Simulation summary

monoclinic Cs4Cr2S5 (Cm) by GGA-PBEsol => average distance from the Cr site to its 3 nearest neighbors 2.164 Å
zinc-blende AlAs (F-43m) by GW (G0W0@PBE) => calculated energy gap 2.1 eV; vs measured: band gap 2.16 eV
gallium nitride (GaN), at a pressure of 8 GPa by GW (G0W0@PBEsol) => calculated energy gap 3.4 eV; vs measured: GaN (wurtzite, P63mc) at ambient pressure: band gap 3.5 eV (300 K)
cubic NiPd (Pm-3m) by SevenNet-l3i5 (machine-learned potential) (remark: without LO-TO splitting) => highest-frequency Γ mode without LO–TO splitting 224 cm-1
tetragonal BaCaHf2O6 (P4/mmm), at a pressure of 5 GPa by PBE0 => calculated energy gap 6.0 eV
tetragonal GeInSbS4 (I-4m2) by optB88-vdW => near-Fermi-level density of states (DOS, window half-width ≈ 0.2 eV) 0.101 states/eV per atom
orthorhombic InAl2PAs2 (Imm2) by GW (G0W0@PBE) => calculated energy gap 2.1 eV
titanium dioxide-II, under uniaxial strain of +1.6% in the [001] direction, other dimensions fixed by GFN1-xTB (tight binding) => calculated energy gap 2.0 eV; vs measured: TiO2 (Pbcn): band gap 3.18 eV (powder, nanostructure, valence-loss EELS and UV-VIS diffuse reflectance)